BaScSb in P4/nmm
functional: PET-OMat-S (machine-learned potential)
volume: 33.7 Å³/atom

AuC2K in P42/mmc, #131, (001) biaxial strain, ε_∥ = +2.4%, ε_⊥ = 0
functional: r2SCAN
remark: without LO-TO splitting
highest Γ-point phonon frequency: 1965 cm-1
measured: unstrained AuC2K (P4/mmm): highest zone-centre phonon = 1997 cm⁻¹ (powder, Raman)

CsH2KS2 in Pm, #6, -2% isotropic strain within the (100) plane
functional: optB88-vdW
volume: 26.3 Å³/atom

La2Rh in P-3m1, #164
functional: PBEsol
remark: without LO-TO splitting
highest Γ-point phonon frequency: 137 cm-1